PBE+D3(BJ) gives monoclinic HfVSe4 (P2/m, No. 10) (+1.5% biaxial strain parallel to (100)) a unit-cell edge length a of 5.875 Å, a cell parameter along the b axis of 3.586 Å, a lattice parameter c of 6.232 Å, a crystallographic density D_x of 6.897 g/cm^3, an average nearest-neighbor distance ⟨d_NN⟩ of 2.559 Å and a smallest first-neighbour distance of hafnium of 2.641 Å. PBEsol predicts that monoclinic AgCu5Sn2 (Pm, No. 6) has a unit-cell edge length a of 7.348 Å, a cell parameter along the b axis of 4.304 Å, a lattice parameter c of 7.479 Å, a crystallographic density D_x of 9.395 g/cm^3, an average nearest-neighbor distance ⟨d_NN⟩ of 2.617 Å and a β (conventional cell) of 97.76 degrees. PBE gives SrMn4Cu5Zn2 (P4/mbm) a unit-cell edge length a of 8.462 Å and a lattice parameter c of 5.227 Å. PBEsol gives orthorhombic ordered W0.5Mo0.5 (Pmm2, No. 25) (+2.4% uniaxial deformation along [010]) a unit-cell edge length a of 4.401 Å, a cell parameter along the b axis of 4.552 Å, a lattice parameter c of 6.255 Å, a crystallographic density D_x of 14.83 g/cm^3, an average nearest-neighbor distance ⟨d_NN⟩ of 2.698 Å and a smallest first-neighbour distance of tungsten of 2.697 Å. PBE gives orthorhombic TaWN2 (Pmm2, No. 25) (+3% biaxial strain parallel to (010)) a unit-cell edge length a of 2.980 Å, a cell parameter along the b axis of 2.870 Å, a lattice parameter c of 5.192 Å, a crystallographic density D_x of 14.69 g/cm^3, an average nearest-neighbor distance ⟨d_NN⟩ of 2.240 Å and a smallest first-neighbour distance of tantalum of 2.245 Å. PBE+U gives hexagonal Sr3Re2FeO9 (P6_3mc, No. 186) a unit-cell edge length a of 5.720 Å and a lattice parameter c of 13.87 Å. PBEsol gives K2Te3 (Pnma) a unit-cell edge length a of 16.03 Å, a cell parameter along the b axis of 10.15 Å, a lattice parameter c of 4.438 Å, a crystallographic density D_x of 4.239 g/cm^3, an average nearest-neighbor distance ⟨d_NN⟩ of 3.097 Å and a smallest first-neighbour distance of potassium of 3.469 Å. When K2Te3 (Pnma) is measured, a = 15.952, b = 10.343, c = 4.645 Å (diffraction, on the paper's own axes). PBE gives pre-perovskite PbTiO3 a unit-cell edge length a of 12.68 Å, a lattice parameter c of 3.798 Å, a crystallographic density D_x of 6.592 g/cm^3, an average nearest-neighbor distance ⟨d_NN⟩ of 1.931 Å, a smallest first-neighbour distance of lead of 2.259 Å and a d_max from Pb to its first coordination shell of 2.608 Å. Experimentally, PbTiO3 (I4/m) has a = 12.385, c = 3.82 Å (293 K, diffraction). Experimentally, PbTiO3 (macedonite, tetragonal perovskite, P4mm) has a density of 7.82 g/cm³. PBE+D3(BJ) gives trigonal ordered AlSe0.75S0.25 (P3m1, No. 156) (-1% biaxial strain parallel to (0001)) a unit-cell edge length a of 3.649 Å, a lattice parameter c of 16.19 Å, a crystallographic density D_x of 3.353 g/cm^3, an average nearest-neighbor distance ⟨d_NN⟩ of 2.409 Å, a smallest first-neighbour distance of selenium of 2.431 Å and a d_max from Se to its first coordination shell of 2.432 Å. PBE gives TiWO5 (Amm2) (-1.2% biaxial strain in the (010) plane) a unit-cell edge length a of 3.742 Å, a cell parameter along the b axis of 3.849 Å, a lattice parameter c of 12.69 Å, a crystallographic density D_x of 5.664 g/cm^3, an average nearest-neighbor distance ⟨d_NN⟩ of 1.887 Å and a smallest first-neighbour distance of tungsten of 1.825 Å. PBE predicts that rhombohedral BiTe (R-3m, No. 166) (+0.5% biaxial strain parallel to (0001)) has a unit-cell edge length a of 4.862 Å, a lattice parameter c of 9.911 Å, a crystallographic density D_x of 8.264 g/cm^3, an average nearest-neighbor distance ⟨d_NN⟩ of 3.257 Å, a smallest first-neighbour distance of bismuth of 3.257 Å and a d_max from Bi to its first coordination shell of 3.257 Å. In the lab, unstrained BiTe (tsumoite, P-3m1) shows a density of 8.16 g/cm³ (natural mineral, directly measured). PBE predicts that trigonal GaAlBN3 (P3m1, No. 156) has a unit-cell edge length a of 2.993 Å, a lattice parameter c of 14.66 Å, a crystallographic density D_x of 4.366 g/cm^3 and an average nearest-neighbor distance ⟨d_NN⟩ of 1.745 Å.